[HISS] BiRu2Mn (No. 225), in the MnRu2Sb lattice (remark: without LO-TO splitting): highest zone-center phonon = 255 cm⁻¹
[PBEsol] C40 tungsten disilicide (remark: without LO-TO splitting): highest zone-center phonon = 419 cm⁻¹; vs experimental value: WSi2 (I4/mmm): highest zone-centre phonon 450 cm⁻¹ (film, Raman scattering)
[r2SCAN+rVV10] BeC2 (P42/mnm) (remark: without LO-TO splitting): highest zone-center phonon = 1982 cm⁻¹
[PBEsol] CuPtMo2 (No. 25) (remark: without LO-TO splitting): highest zone-center phonon = 238 cm⁻¹